Calculated properties

According to PBE, orthorhombic TaLi<sub>3</sub>O<sub>4</sub> [Pmn2<sub>1</sub>, no. 31] has a computed least direct gap of 5.43 eV. When TaLi3O4 (alloy, Fm-3m) is measured, the smallest direct gap is 4.95 eV (diffuse reflectance).